Calculated properties

Calculations on TlZnInF6 (Pnma) with r²SCAN yield an average volume per atom of 16.1 Å³/atom. Calculations on YIrSn2 (Cmcm) with rev-vdW-DF2 yield an average volume per atom of 21.9 Å³/atom. With r²SCAN, we obtain for W2B3 (Pnma) an average volume per atom of 9.7 Å³/atom. Calculations on Co2Zn (I4/mmm) with r²SCAN yield an average volume per atom of 11.6 Å³/atom. With r²SCAN, we obtain for Li12BiNb3O16 (R3m) an average volume per atom of 9.5 Å³/atom. Calculations on Rb4NaIn2TaSe8 (P4_2/nmc) with r²SCAN+rVV10 yield an average volume per atom of 30.2 Å³/atom. With r²SCAN+U, we obtain for LiCrSiO4 (Imma) an average volume per atom of 9.2 Å³/atom. With r²SCAN, we obtain for CsSrRu2Rh2As4 (P-4m2) an average volume per atom of 22.2 Å³/atom. With PBE0, we obtain for Li15MnO7N (Pm) an average volume per atom of 8.2 Å³/atom. Calculations on Zr2WOs3 (R-3m) with r²SCAN yield an average volume per atom of 17.2 Å³/atom. Calculations on Hf2TeSe3 (C2/m) with r²SCAN+rVV10 yield an average volume per atom of 26.9 Å³/atom. With r²SCAN+rVV10, we obtain for MgP4O11 (magnesium ultraphosphate) (P-1) an average volume per atom of 12.8 Å³/atom. When MgP4O11 (P21/c) is measured, the volume is 12.92 Å³/atom (diffraction). With r²SCAN+U, we obtain for TaV2O6 (P42/mnm) an average volume per atom of 10.6 Å³/atom. With r²SCAN, we obtain for Pt3In5 (R-3m) an average volume per atom of 20.9 Å³/atom. With r²SCAN, we obtain for Zr3NiO (Cmcm) an average volume per atom of 16.0 Å³/atom. With r²SCAN+rVV10, we obtain for CsTa24Si6Te24 (P4/m) an average volume per atom of 28.6 Å³/atom.